Calculations on TiAu4 (I4/m) (+1.5% uniaxial strain along [100], other dimensions held) with LDA yield a theoretical VBM–CBM gap of 0.00 eV. With PET-MAD-S 1.6 (machine-learned potential), we obtain for CaAuAl (P4/nmm) a minimum optical phonon frequency ω_min at the Γ point (imaginary modes negative) of 67.99 cm^-1. Calculations on CsRbLa2O4 (P-6m2) with vdW-DF-cx yield a volume per atom of 20.1 Å³/atom. With PBEsol, we obtain for MgZrN2 (R-3m) a minimum optical phonon frequency ω_min at the Γ point (imaginary modes negative) of 169.4 cm^-1, a ⟨ε∞⟩ of 8.826, a directionally averaged lattice thermal conductivity κL at 300 K of 17.15 W/m·K, a lattice thermal conductivity κ⊥ (normal to c) at 300 K of 19.79 W/m·K, a c-axis κ_lat at 300 K of 11.87 W/m·K and an average lattice thermal conductivity of the isotopically pure crystal at 300 K of 17.84 W/m·K. Calculations on InGa2AlSb4 (P3m1) with HSE06 yield a ΔHf of -0.23 eV per atom. With PET-OMAD-S (machine-learned potential), we obtain for ZrAu2Ga (I4/mmm) a Hill shear modulus of 18.67 GPa, an E_Hill of 53.50 GPa, an elastic stiffness coefficient c11 of 147.8 GPa, an elastic stiffness coefficient c12 of 118.2 GPa, an elastic stiffness coefficient c13 of 129.0 GPa and an elastic stiffness coefficient c33 of 142.1 GPa. With rVV10, we obtain for MoWSe2Te2 (P-6m2) a me* of 0.48 m_0. Calculations on InAgSe2 (P2/m) with PBEsol yield an electronic DOS in a window of about ±0.2 eV centered on the Fermi energy of 0.146 states/eV per atom, a Hill shear modulus of 15.58 GPa, an E_Hill of 42.57 GPa, a ν_VRH of 0.366, a vL (polycrystal) of 3.359 km/s and a polycrystalline shear wave velocity of 1.544 km/s. Experiment gives InAgSe2 (I-42d) a longitudinal speed of sound of 3.3 km/s (by ultrasonic resonance interference, on a polycrystal) and a transverse speed of sound of 1.51 km/s (by ultrasonic resonance interference, on a polycrystal). Calculations on Ta4GaInC2 (P-6m2) with r2SCAN yield a phonon-limited in-plane resistivity ρab at 300 K of 17.07 micro-ohm cm, a c-axis electron-phonon resistivity at 300 K of 80.64 micro-ohm cm, an electron-phonon coupling strength λ of 0.416 and an electronic MFP λe (T = 300 K) of 6.560 nm. Calculations on In7As2Sb5 (R3m) with optPBE-vdW (remark: doubtful: it includes the strain energy of another functional's geometry) yield a ΔHf of -0.10 eV per atom. With SevenNet-l3i5 (machine-learned potential), we obtain for MgIn2Ru3Ir3Sn3 (Imm2) a ΔHf of -0.09 eV per atom. Calculations on SrMgPdGe2 (I-4m2) (+4.5% shear strain between [100] and [001]) with PET-OMat-S (machine-learned potential) yield a minimum optical phonon frequency ω_min at the Γ point (imaginary modes negative) of 85.02 cm^-1. With PBEsol, we obtain for L12-ordered Fe3Pt (biaxially strained by +1.2% in the (110) plane) (remark: without LO-TO splitting) a highest Γ-point phonon frequency of 287 cm^-1. Calculations on LaTi2GaC (P4/mmm) with r2SCAN yield a magnetic moment of 0.29 μB/atom. Calculations on ZnTe (F-43m) (+0.8% uniaxial strain along [111]) with r2SCAN yield a static k value of 10.6. As measured, unstrained ZnTe (sphalerite, F-43m) has a static permittivity of 9.67. With N12, we obtain for Cu2HgTiS4 (I-42m) a ΔHf of -0.52 eV per atom. Calculations on LiMg2AlSe4 (I-4) with optB88-vdW yield a volume per atom of 25.2 Å³/atom. Calculations on C54 titanium digermanide (-1% uniaxial strain parallel to [001]) with PBEsol (remark: without LO-TO splitting) yield a highest Γ-point phonon frequency of 329 cm^-1. Calculations on TlCu2InCl6 (R-3) with PET-OMat-S (machine-learned potential) yield a volume per atom of 28.7 Å³/atom. Calculations on CuSiSO2 (Pmc21) with r2SCAN+SOC (remark: doubtful: it includes the strain energy of another functional's geometry) yield an energy of mixing ΔE_mix (reference states: CuSiO3 and CuSiS3, both in space group Pmma) of 58.09 meV/atom. Calculations on BeCd2Te3 (P3m1) (biaxially strained by -1.2% in the (0001) plane) with DD-r2SCANH+SOC yield a theoretical VBM–CBM gap of 1.88 eV. Calculations on SrZrPd2 (P4/mmm) (-1.5% biaxial strain in the (001) plane) with rMS-RPBEl yield an electronic DOS in a window of about ±0.2 eV centered on the Fermi energy of 0.646 states/eV per atom, an average electron speed at the Fermi level of 4.203 10⁵ m/s, a strain energy of 4.611 meV/atom and a half-trace of the in-plane stress tensor (compression negative) of -2.090 GPa. Calculations on Ti2MoPd (Fm-3m) with OFR2 yield a ΔHf of -0.40 eV per atom. Calculations on MgNbVO2F8 (Cm) with BEEF-vdW yield a volume per atom of 15.9 Å³/atom. Calculations on MgZn2Se3 (I-4m2) (-3% biaxial strain in the (001) plane, other dimensions held) with RS-DDH yield a theoretical minimum direct band gap of 3.087 eV. Calculations on CoGeN2 (P63/mmc) with r2SCAN yield a volume per atom of 10.1 Å³/atom. Calculations on W5Ru (Cmmm) with HSE06 yield an electronic DOS in a window of about ±0.2 eV centered on the Fermi energy of 0.611 states/eV per atom. With MACE-MPA-0 (machine-learned potential), we obtain for BaIn2PbO6 (R-3) a bulk elastic modulus of 74 GPa. With PBEsol on HSE06 bands+SOC, we obtain for Al2SeS (Cm) an electron mobility averaged over all directions at 300 K of 77.92 cm² V⁻¹ s⁻¹ and an orientation-averaged mobility of holes at 300 K of 70.95 cm² V⁻¹ s⁻¹. Calculations on SrCu2O4 (Pmna) with PBEsol yield a bulk elastic modulus of 78 GPa. Calculations on Ti3GaC (Cmcm) with r2SCAN (remark: without LO-TO splitting) yield a highest Γ-point phonon frequency of 633 cm^-1. Calculations on K2InBiCl6 (R3) (+1.12% shear, axes [11-20] and [0001]) with PBEsol yield a static k value of 15.0.